| crystal | space group | system | theory | remark | mean atomic volume [Å^3/atom] | observed |
|---|---|---|---|---|---|---|
| CsAgPo | P4/nmm, No. 129 | - | PBEsol+D3(BJ)-ATM+SOC | - | 34.0 | - |
| NiAuBi3 | P21/m | - | GAM | - | 27.9 | - |
| Ti<sub>4</sub>PAsBiSb | P2/m, No. 10 | - | GGA-PBEsol | - | 18.6 | - |
| TlMgInCl<sub>6</sub> (thallium magnesium indium chloride) | P312, No. 149 | - | GGA-PBEsol | - | 28.5 | - |
| W<sub>2</sub>Re intermetallic | Cmmm, No. 65 | - | HSEsol | - | 15.2 | - |
| SnSi7 | I-42m | - | PET-OMat-S (machine-learned potential) | - | 22.0 | - |
| RhNaF6 | No. 148 | - | SevenNet-0 (machine-learned potential) | doubtful: it relaxed to a cell whose proportions differ from the given one's by over 8% | 15.8 | - |
| Ti<sub>3</sub>Mo<sub>5</sub> intermetallic | Cmmm, No. 65 | - | r²SCAN | - | 15.6 | - |
| Sn<sub>3</sub>GeRuP<sub>4</sub> | P1, No. 1 | - | HSE | - | 20.8 | - |
| ScAlO3 | R32 | - | GGA-PBEsol | - | 10.0 | ScAlO3 (Pnma): volume 9.30 Å³/atom (293 K, diffraction) |
| wurtzite CdO | P6<sub>3</sub>mc, No. 186 | - | HISS+SOC | - | 16.0 | CdO (Fm-3m): volume 12.95 Å³/atom (diffraction) |
| Nb<sub>4</sub>W intermetallic | I4/m, No. 87 | (001) plane strained biaxially by +0.75% | GGA-PBEsol | - | 17.2 | - |
| Ca4Bi2O | I4/mmm | - | HSE | - | 26.5 | - |
| tetragonal SrWO<sub>4</sub> | - | - | LDA | - | 13.9 | - |
| NaInSe<sub>2</sub> (sodium indium selenide) | P-3m1, No. 164 | - | r²SCAN+rVV10 | - | 23.8 | NaInSe2 (R-3m): volume 23.79 Å³/atom (diffraction) |
| Ni<sub>4</sub>CdSb (nickel cadmium antimonide) | C2/m, No. 12 | - | HSE | doubtful | 13.4 | - |
| NiAs-type RhBi | P6<sub>3</sub>/mmc, No. 194 | - | r²SCAN | - | 21.0 | volume 20.55 Å³/atom (diffraction) |
| CsSnFBr<sub>2</sub> | P2<sub>1</sub>/m, No. 11 | - | MACE-MPA-0 (machine-learned potential) | - | 33.4 | - |
| In<sub>2</sub>PbBr<sub>2</sub>I<sub>2</sub> | C2/m, No. 12 | - | PET-MAD-S 1.6 (machine-learned potential) | - | 39.0 | - |
| Zn<sub>2</sub>PbO<sub>4</sub> (zinc lead oxide) | Cmmm, No. 65 | - | r²SCAN-L | - | 12.8 | - |
| CdSnGePAs | P1 | - | r²SCAN | - | 24.1 | - |
| W2Ti2Si3Ge | Pm | - | GGA-PBEsol | - | 14.8 | - |
| AlN (aluminum nitride) | P4<sub>2</sub>/mnm, No. 136 | at a pressure of 12 GPa | MEAM (force field) | doubtful: it relaxed to a cell whose proportions differ from the given one's by over 8% | 10.2 | AlN (P63mc) at ambient pressure: volume 10.43 Å³/atom (diffraction) |
| VSn intermetallic | R-3m, No. 166 | - | PET-OMAD-S (machine-learned potential) | - | 17.5 | - |
| GeSb<sub>2</sub>Se<sub>4</sub> | R-3m, No. 166 | uniaxially strained by -2.25% along [0001] | LDA | - | 24.0 | - |
| Ti<sub>3</sub>Pt<sub>2</sub>PdZn<sub>2</sub>Al | Amm2, No. 38 | - | GGA-PBEsol | - | 14.7 | - |
| Ga2AlBAs4 | P-42m | - | r²SCAN | - | 20.3 | - |
| Cs<sub>2</sub>NaCdF<sub>6</sub> (cesium sodium cadmium fluoride) | Fm-3m, No. 225 | - | HISS | - | 18.0 | - |
| CsScGeBr<sub>6</sub> | P312, No. 149 | - | PET-OMAD-S (machine-learned potential) | - | 37.8 | - |
| NbCr<sub>2</sub>C<sub>2</sub> (niobium chromium carbide) | R-3m, No. 166 | uniaxially strained by -0.75% along [1-100] | SevenNet-l3i5 (machine-learned potential) | - | 10.5 | - |
| SrPbSn2O6 | R3 | +1.6% uniaxial strain along [0001] | SevenNet-0 (machine-learned potential) | - | 15.8 | - |
| Sn<sub>4</sub>AsI<sub>5</sub> | C2/m, No. 12 | - | HSE | - | 38.4 | - |